Simulation summary

PBEsol gives TaSiC<sub>2</sub> [P3m1, no. 156] a cell volume per atom of 12.2 Å³ per atom.
SevenNet-0 (machine-learned potential) gives B<sub>2</sub>NP [I-42d, no. 122] ((110) biaxial strain, ε = +1%) a cell volume per atom of 8.5 Å³ per atom.
PBE gives LuScP2O8 [I-4m2] a cell volume per atom of 11.4 Å³ per atom.
PBEsol gives HfTaC [R3m] a cell volume per atom of 14.7 Å³ per atom.
PET-OMat-S (machine-learned potential) predicts that wurtzite CdSe has a cell volume per atom of 29.9 Å³ per atom. Measurements on it find a volume of 28.05 Å³/atom (diffraction).
PBE gives face-centered cubic Hf a cell volume per atom of 22.6 Å³ per atom. Experiment gives Hf (P63/mmc) a volume of 22.35 Å³/atom (diffraction).
SevenNet-l3i5+D3(BJ) (machine-learned potential) predicts that ZnSiN<sub>2</sub> [R3m, no. 160] ((0001) biaxial strain, ε = -0.75%) has a cell volume per atom of 10.4 Å³ per atom.
PBEsol gives InB<sub>3</sub>N<sub>4</sub> [P-43m, no. 215] a cell volume per atom of 8.0 Å³ per atom.
r2SCAN+SOC predicts that ordered Ta<sub>0.5</sub>Nb<sub>0.5</sub>C [P-6m2, no. 187] has a cell volume per atom of 13.1 Å³ per atom.
Stillinger-Weber (force field) predicts that ordered HgSe<sub>0.75</sub>S<sub>0.25</sub> [P-43m, no. 215] has a cell volume per atom of 27.4 Å³ per atom.
PET-OMAD-S (machine-learned potential) gives ordered Ba<sub>0.875</sub>Sr<sub>0.125</sub> [Fm-3m, no. 225] a cell volume per atom of 57.9 Å³ per atom.
PET-OMat-S (machine-learned potential) predicts that half-Heusler ZrCoBi has a cell volume per atom of 20.1 Å³ per atom.
r2SCAN gives rock salt LaS [Fm-3m, no. 225] ((001) biaxial strain, ε = +2%) a cell volume per atom of 26.4 Å³ per atom. Experiment gives unstrained LaS (Fm-3m) a volume of 25.08 Å³/atom (diffraction).
PBEsol predicts that ordered Sc<sub>0.75</sub>Al<sub>0.25</sub>N [P-6m2, no. 187] has a cell volume per atom of 12.4 Å³ per atom.
CHGNet 0.3.0 (machine-learned potential) gives B2 CoAl [Pm-3m, no. 221] a cell volume per atom of 11.6 Å³ per atom.
GFN1-xTB (tight binding) gives ordered In<sub>0.5</sub>Al<sub>0.5</sub>P [P-4m2, no. 115] (uniaxial strain ε = +0.8% along [110]) a cell volume per atom of 23.8 Å³ per atom.